Formula, Space group, Functional, Volume [Å³/atom], experiment
ordered MoSe₁.₅Te₀.₂₅S₀.₂₅, "P1, triclinic", rVV10, 22.3, -
RuNi5, Pmmn, r2SCAN meta-GGA, 11.2, -
MgVO₃, "Cmcm, orthorhombic", DFT (PBEsol), 13.9, MgVO3 (Cmmm): volume = 13.88 Å³/atom (diffraction)
Ta2Nb2CN3, P-3m1, PET-OMAD-S (machine-learned potential), 10.9, -
Ir₄CuAl₃, "Fmmm, orthorhombic", PET-OMAD-S (machine-learned potential), 13.2, -
Na₃GaH₆, "Fm3̄m, cubic", r2SCAN+D3(BJ), 11.3, -
zinc-blende cadmium sulfide, -, PET-OMat-S (machine-learned potential), 26.1, volume = 24.81 Å³/atom (diffraction)
ordered BiAsSe₂Te₀.₅S₀.₅, "P2/m, monoclinic", MACE-MPA-0+D3(BJ) (machine-learned potential), 26.6, -